RaCaO2 (space group Pnma) by hybrid DFT (HSE06) -> calculated min. direct gap 4.07 eV, calculated band-gap energy (incl. SOC) 4.01 eV
Bi2SeS2 (space group R-3m, No. 166) by HSE06+D3 -> calculated min. direct gap 1.23 eV, calculated band-gap energy (incl. SOC) 0.46 eV, density 7.23 g cm⁻³, energy above the convex hull of competing phases 52 meV/atom
InSiS3 (space group P-31m, No. 162) by hybrid DFT (HSE06) -> calculated min. direct gap 2.93 eV, calculated band-gap energy (incl. SOC) 2.11 eV
V2GdO4 (space group Pnma, No. 62) by hybrid DFT (HSE06) -> calculated min. direct gap 0.76 eV
VCu3O4 (space group I-42m, No. 121) by hybrid DFT (HSE06) -> calculated min. direct gap 2.00 eV; vs measured: optical gap 1.17 eV (roughly, at an unstated temperature, by diffuse reflectance, on a powder)
orpiment (As2S3) by hybrid DFT (HSE06) -> calculated min. direct gap 3.00 eV; vs measured: As2S3 (phase not stated): smallest direct gap 2.8 eV (single crystal, absorption)
WBi6O12 (space group R-3, No. 148) by hybrid DFT (HSE06) -> calculated min. direct gap 3.67 eV
ThNI (space group P4/nmm) by hybrid DFT (HSE06) -> calculated min. direct gap 3.73 eV
GaZn2AgSe4 (space group I-42m, No. 121) by hybrid DFT (HSE06) -> calculated min. direct gap 1.77 eV, calculated band-gap energy (incl. SOC) 1.68 eV, density 5.37 g cm⁻³, energy above the convex hull of competing phases 8 meV/atom
LiNaS (space group P4/nmm, No. 129) by hybrid DFT (HSE06) -> calculated min. direct gap 4.21 eV
Ca2GeO4 (space group Pnma) by hybrid DFT (HSE06) -> calculated min. direct gap 5.57 eV, calculated band-gap energy (incl. SOC) 5.46 eV, density 3.54 g cm⁻³, energy above the convex hull of competing phases -44 meV/atom; vs measured: density 3.53 g/cm³ (γ, olivine type)
Rb2Sn2Te3 (space group P21/c) by hybrid DFT (HSE06) -> calculated min. direct gap 1.87 eV, calculated band-gap energy (incl. SOC) 1.46 eV
WSc2O6 (space group Pbcn, No. 60) by hybrid DFT (HSE06) -> calculated min. direct gap 4.40 eV, calculated band-gap energy (incl. SOC) 4.34 eV
MnPb2TeO6 (space group C2/m, No. 12) by r2SCAN+U -> calculated min. direct gap 2.22 eV, calculated band-gap energy (incl. SOC) 2.01 eV
Ag2ZnSnS4 (space group I-4) by hybrid DFT (HSE06) -> calculated min. direct gap 1.64 eV, calculated band-gap energy (incl. SOC) 1.64 eV
Zr3TiO8 (space group P-1) by hybrid DFT (HSE06) -> calculated min. direct gap 4.83 eV, calculated band-gap energy (incl. SOC) 4.78 eV, density 5.49 g cm⁻³, energy above the convex hull of competing phases 29 meV/atom
HfO2 (space group P42/nmc, No. 137) by hybrid DFT (HSE06) -> calculated min. direct gap 6.45 eV, calculated band-gap energy (incl. SOC) 6.37 eV; vs measured: HfO2 (monoclinic, P21/c): smallest direct gap 5.61 eV (powder, 300 K, diffuse reflectance); HfO2 (phase not stated): band gap 5.78 eV
MgCd2Te2S (space group Imm2) by hybrid DFT (HSE06) -> calculated min. direct gap 1.94 eV, calculated band-gap energy (incl. SOC) 1.78 eV
AuLaO (space group P4/nmm, No. 129) by hybrid DFT (HSE06) -> calculated min. direct gap 0.89 eV
Sm3AuO6 (space group P-1) by hybrid DFT (HSE06) (remark: 4f levels left out) -> calculated min. direct gap 3.49 eV
In2CuPSe2 (space group I-4m2, No. 119) by r2SCANh -> calculated min. direct gap 0.72 eV, calculated band-gap energy (incl. SOC) 0.68 eV, density 5.37 g cm⁻³, energy above the convex hull of competing phases 3 meV/atom
YAg3Te3 (space group R-3) by hybrid DFT (HSE06) -> calculated min. direct gap 1.77 eV
(NS2)(AsF6) (space group C2/m) by hybrid DFT (HSE06) -> calculated min. direct gap 3.36 eV, calculated band-gap energy (incl. SOC) 3.33 eV
NaSi (space group C2/c, No. 15) by hybrid DFT (HSE06) -> calculated min. direct gap 1.74 eV